Simulation summary

ScH3 (space group R-3c) | r²SCAN | density: 1.74 g/cm³ | cohesive energy: 3.01 eV/atom
InNbO4 (space group P2/c) | r²SCAN | static permittivity: 19.7
NiCuZn (space group I4mm) | r²SCAN | energy of formation: -0.10 eV per atom
ThNCl (space group R-3m) | HSE06 | computed band gap: 3.02 eV [experiment: ThNCl (P4/nmm): band gap 3.79 eV (UV-vis diffuse reflectance)]
Y2IrI2 (space group P63/mmc) | r2SCAN+rVV10 | energy of formation: -1.12 eV per atom
beta-PtO2 (space group Pnnm), temperature: 600, doping: 21 | r²SCAN | peak power factor with holes at 600 K for 10 fs: 83.6 μW/(cm K²) | peak power factor with holes at 600 K for 10 fs along the best axis: 111.1 μW/(cm K²) | ratio of the best axis's peak power factor with holes at 600 K to the worst axis's at that doping: 1.7 | two-signed Seebeck coefficient at 600 K: 125 μV/K
LuAlCO (space group P3m1) | HSE06 | computed least direct gap: 3.55 eV
Sr2Pt (space group R-3m) | phonons alone in PBEsol, at 300 K | mean free path of electrons at 300 K: 20.7 nm
ScPdAs (space group F-43m) | HSE06 | computed band gap: 0.77 eV
Cs2Mg3W4O16 (space group I-42d) | HSE06 | computed band gap: 6.67 eV
Ba2NiIrI (space group P-6m2) | r2SCAN+rVV10 | volume: 30.1 Å³ per atom
IrBeSi (space group F-43m) | r²SCAN | volume: 13.9 Å³ per atom